Ag3PSe4 in P-43n, cubic, molybdenum incorporated on the phosphorus sublattice, 1 out of 4 by DD-RSH-CAM (remark: doubtful: a hybrid seldom loses a moment, so this one has probably kept a false state from its start) → calculated widest gap near the Fermi level 0.703 eV, calculated gap between filled and empty levels 0.000 eV, net spin moment of the cell 0.000 μB, largest spin moment on one atom 0.000 μB
Zn6Au8Pd in R-3, rhombohedral by DFT (PBEsol) → volume 17 Å³ per atom
HfYSb in P4/nmm, tetragonal, neutral vacant hafnium site, supercell size: 24 atoms by DFT (PBEsol) → density of states within about 0.4 eV of the Fermi level 0.791 states/eV per atom
Pd6Y2PS7 in I222, orthorhombic, middle one of the dopant pairs by HSE06 hybrid DFT (remark: doubtful: it includes the strain energy of another functional's geometry) → interaction energy of the pair (negative for attraction) 0.112 eV
Al3AgNi2 in P3m1, trigonal, copper incorporated on the nickel sublattice (6-fold site), 1 out of 8 by MS-PBEl → density of states within about 0.4 eV of the Fermi level 0.477 states/eV per atom
In4N2PSb in Amm2, orthorhombic, arsenic incorporated on the antimony sublattice, 1 out of 4 by DFT (PBEsol) → density of states within about 0.4 eV of the Fermi level 0.182 states/eV per atom
AuY2 in Pnma, orthorhombic by r2SCAN meta-GGA → lattice constant a 7.141 Å, lattice constant b 4.978 Å, lattice constant c 8.926 Å, density 7.846 g/cm³, mean distance to the nearest neighbour 2.895 Å, shortest distance between two atoms 2.882 Å; vs measured: a = 7.115, b = 4.933, c = 8.908 Å (293 K, diffraction, on the paper's own axes)
Al3CuAg in P-3m1, trigonal, (11-20) face, thickness t = 8.4 Å by EAM (force field) → surface energy 0.9 J/m²